Computed values

Cd3 Nb1 (111) surface [No. 221], 12.2 Å thick film
functional: BLYP
work function: 3.43 eV

MgZnSe2 [P3m1], neutral Zn vacancy, 36-atom cell
functional: PBEsol
net spin magnetic moment per cell: 2 μB
largest local spin magnetic moment μ<sub>spin</sub>: 0.361 μB

ordered MgS<sub>0.25</sub>Se<sub>0.75</sub> (11-20) surface [No. 187], 6.7 Å thick film
functional: HSE06@PBE
calculated bandgap energy: 3.20 eV

Si4 Ti1 V1 (010) surface [No. 38], 3.5 Å thick film
functional: PBEsol
average nearest-neighbor distance ⟨d<sub>NN</sub>⟩: 2.442 angstrom
extent of the slab's atomic coordinates along the surface normal: 2.714 angstrom
min. internuclear distance: 2.378 angstrom

Ga1 S1 [No. 187], freestanding sheet, 4L
functional: HSE06@PBE
ionization potential (IP): 6.17 eV
expt.: Ga1 S1 (P63/mmc): ionisation energy = 6.5 eV

Cr1 Re2 (0001) surface [No. 164], 6.6 Å thick film
functional: PBEsol
remark: doubtful
D(E) averaged from about 0.2 eV below to about 0.2 eV above E<sub>F</sub>: 0.758 states/eV per atom

rock-salt InN
functional: PBE
mean atomic volume: 13.0 Å³ per atom
expt.: InN (P63mc): volume = 15.39 Å³/atom (diffraction)

hexagonal GdCl<sub>3</sub> (0001) surface, 8.1 Å thick film
functional: r2SCAN
remark: doubtful: it includes the strain energy of another functional's geometry
γ<sub>surf</sub>: 0.11 J/m2

ordered Ta<sub>0.5</sub>Nb<sub>0.5</sub>C (10-10) surface [No. 166], 3.6 Å thick film
functional: PBEsol
γ<sub>surf</sub>: 3.11 J/m2

alpha-Si<sub>3</sub>N<sub>4</sub>, C-on-N substitution (C<sub>N</sub>) (site 4 of 4), 1/16 substitution
functional: PBEsol
lattice constant a: 7.831 angstrom
unit-cell parameter c: 5.654 angstrom
doped-site bond distance d<sub>avg</sub>, averaged over the 3 nearest neighbours: 1.816 angstrom
relative change in mean atomic volume: 0.986 %

Janus SnSSe [No. 156], freestanding sheet, 2L
functional: PBE+D3(BJ)
remark: doubtful
CBM depth below vacuum: 5.54 eV

AgBiAsI [R3m], neutral As vacancy, 28-atom cell, from the pure elements
functional: PW91
remark: doubtful: it includes the strain energy of another functional's geometry
defect formation energy: 0.78 eV

Ta1 W1 (010) surface [No. 65], 18.5 Å thick film
functional: PBE
average nearest-neighbor distance ⟨d<sub>NN</sub>⟩: 2.768 angstrom
extent of the slab's atomic coordinates along the surface normal: 16.21 angstrom
min. internuclear distance: 2.706 angstrom

MoPt2-type VNi<sub>2</sub> (100) surface, 5.1 Å thick film
functional: LDA
remark: doubtful: it includes the strain energy of another functional's geometry
γ<sub>surf</sub>: 3.22 J/m2

CrB-type VB (001) surface, 7.4 Å thick film
functional: r2SCAN
remark: doubtful: it includes the strain energy of another functional's geometry
γ<sub>surf</sub>: 4.02 J/m2

ordered GeS<sub>0.5</sub>Se<sub>0.5</sub> [No. 26], freestanding sheet, 2L
functional: PBE
remark: doubtful
ionization potential (IP): 4.58 eV
expt.: GeS0.5Se0.5 (alloy, Pnma): ionisation energy = 5.6 eV (XPS)